Compound & Symmetry & System & Theory & Remark & Result & expt. \\
\hline
Co$_3$NiSi$_8$ & Cmmm & +2% biaxial strain in the (010) plane & PBE & - & longest distance from Si to its first shell of neighbours 2.369 Å; strain normal to the (010) plane -2.253 % & - \\
L12 MnPt$_3$ & Pm-3m & - & MS2 & - & volume 14.6 Å³ per atom & volume 14.83 Å³/atom (diffraction) \\
antimony telluride & Pnma & - & LDA & doubtful: the gap is so narrow that the bands may be inverted & electron effective mass 0.19 electron masses & - \\
C$_2$NbZr & R-3m & +1.5% uniaxial strain along [0001], other dimensions held & optB88-vdW & - & calculated band gap 0.00 eV & - \\
O$_6$Pb$_2$SnTi & P4/mmm & - & PW91 & - & hole mass (harmonic mean over directions) 0.486 m_e & - \\
Mo$_3$N$_4$Ti & P2/m & -0.8% biaxial strain in the (001) plane & r²SCAN & - & lattice constant a 4.894 Å; lattice constant b 2.834 Å; lattice constant c 5.644 Å; density 8.310 g/cm³; mean distance to the nearest neighbour 2.144 Å; shortest distance from Mo to its first shell of neighbours 2.147 Å & - \\
MoSTe & - & two-dimensional structure, +2% uniaxial strain along a shortest lattice vector & PBE & - & energy relative to the unstrained cell 3.670 meV/atom; uniaxial stress, positive in tension 1.803 N/m & - \\
Al$_3$As$_3$GaSb & Ima2 & - & r²SCAN & - & calculated band gap 0.86 eV & - \\
BiGaMn$_6$ & P-6m2 & +0.8% uniaxial strain along [0001] & PBE & - & lattice constant a 5.406 Å; lattice constant c 4.309 Å; density 9.262 g/cm³; mean distance to the nearest neighbour 2.539 Å; shortest distance from Mn to its first shell of neighbours 2.379 Å; longest distance from Mn to its first shell of neighbours 3.027 Å & - \\
STe$_3$Ti$_2$ & - & two-dimensional structure, on the lattice of Mo2Te3S & PBEsol & doubtful & work function 4.78 eV & - \\
O$_5$TiW & Amm2 & - & PET-OMAD-S (machine-learned potential) & - & lowest optical phonon at the zone centre (negative if imaginary) -354.1 cm⁻¹ & - \\
delta-ZrH2 & Fm-3m & - & rSCAN & - & volume 9.1 Å³ per atom & ZrH2 (I4/mmm): volume 9.13 Å³/atom (diffraction) \\
potassium aluminum molybdate & P-3m1 & at 3 GPa & HSE06@PBE & - & calculated smallest direct gap 5.749 eV & - \\
Cd$_3$Pd & Pm-3m & +3% uniaxial strain along [001] & PET-OMAD-S (machine-learned potential) & without LO-TO splitting & highest zone-center phonon 163 cm⁻¹ & - \\
AlB5N6 & P-6m2 & - & revPBE+D3(BJ) & - & volume 9.7 Å³ per atom & - \\
GaInSeTe & R3m & - & PBEsol & - & electron effective mass 0.06 electron masses & - \\
AsIn$_2$P & P3m1 & - & PBEsol & - & density 5.202 g/cm³; mean distance to the nearest neighbour 2.572 Å; lattice constant a 4.221 Å; lattice constant c 6.939 Å; mean distance from the In site to its 4 nearest neighbours 2.591 Å & - \\
Pb3As2O8 & C2 & - & PET-OMAD-S (machine-learned potential) & - & shear modulus (Hill average) 22.29 GPa; Young's modulus (Hill average) 55.17 GPa; Poisson's ratio (Hill average) 0.238; longitudinal speed of sound in a polycrystal 2.941 km/s; transverse speed of sound in a polycrystal 1.725 km/s; elastic Debye temperature 229.1 K & - \\
ZnN4H8Br2 & C2/m & +2% biaxial strain in the (001) plane & r²SCAN & - & energy relative to the unstrained cell 0.863 meV/atom; mean in-plane stress, positive in tension 0.866 GPa & - \\
BiO$_3$Pb & Pm-3m & - & SevenNet-l3i5 (machine-learned potential) & - & bulk modulus 110 GPa & - \\
CHfNNb & P4/mmm & - & PET-OMAD-S (machine-learned potential) & - & lowest optical phonon at the zone centre (negative if imaginary) 160.4 cm⁻¹ & - \\
CdCo$_4$MgO$_6$ & Cm & - & CHGNet 0.3.0 (machine-learned potential) & not the ground state & shear modulus (Hill average) 20.85 GPa; Young's modulus (Hill average) 57.96 GPa; Poisson's ratio (Hill average) 0.390; longitudinal speed of sound in a polycrystal 4.803 km/s; transverse speed of sound in a polycrystal 2.042 km/s; elastic Debye temperature 292.6 K & - \\
Ag2Cu3AuSn2 & Pm & -1% biaxial strain in the (001) plane & CHGNet 0.3.0 (machine-learned potential) & doubtful: it relaxed to a cell whose proportions differ from the given one's by over 8% & volume 17.2 Å³ per atom & - \\
Pb3ZrTi2O9 & Pmm2 & - & LDA+U & - & calculated band gap 2.38 eV & - \\
GeO$_8$Si$_2$Sn & C2 & - & r²SCAN & - & volume 15.1 Å³ per atom & - \\
BiCa$_2$O$_6$Ta & I4/m & - & PBEsol & - & calculated smallest direct gap 2.456 eV & - \\
InAlO3 & R32 & - & rSCAN & - & calculated band gap 3.25 eV & - \\
cubic strontium titanate & - & - & LDA & - & volume 11.5 Å³ per atom & volume 11.85 Å³/atom (diffraction) \\
GePbSnTe$_4$ & - & two-dimensional structure, +1.6% biaxial strain in its plane & PBEsol & - & mean distance to the nearest neighbour 2.950 Å; height between the outermost atoms 10.85 Å; shortest distance from Ge to its first shell of neighbours 2.862 Å; longest distance from Ge to its first shell of neighbours 3.046 Å & - \\
geikielite (magnesium titanate) & - & - & rigid-ion Morse (force field) & - & lowest optical phonon at the zone centre (negative if imaginary) 215.1 cm⁻¹ & - \\
Ge$_2$MgO$_6$Zn & Cm & - & PBEsol & - & density 5.001 g/cm³; mean distance to the nearest neighbour 1.808 Å; lattice constant a 12.74 Å; lattice constant b 3.038 Å; lattice constant c 5.800 Å; β of the conventional cell 101.8 ° & - \\
CMoSZr & P-6m2 & - & PBEsol & - & volume 13.9 Å³ per atom & - \\